Calculated properties

NbInO3 (No. 227) / r2SCAN / formation energy per atom: -2.29 eV atom⁻¹
AlCd2Ca (No. 63) / r2SCAN / formation energy per atom: -0.29 eV atom⁻¹
Al5Mn (No. 167) / r2SCAN / formation energy per atom: -0.10 eV atom⁻¹
CaC2-type barium peroxide / r2SCAN / formation energy per atom: -2.09 eV atom⁻¹ [measured: formation enthalpy -644 kJ/mol (tetragonal)]
MgGe(BO3)2 (R-3) / r2SCAN / formation energy per atom: -2.48 eV atom⁻¹
Mn2YB6 (No. 71) / r2SCAN / formation energy per atom: -0.57 eV atom⁻¹
Al2Ag9Ca (No. 141) / r2SCAN / formation energy per atom: -0.10 eV atom⁻¹
AgTi2 (No. 139) / r2SCAN / formation energy per atom: -0.04 eV atom⁻¹ [measured: formation enthalpy -6.901 kJ/mol (powder, direct synthesis calorimetry)]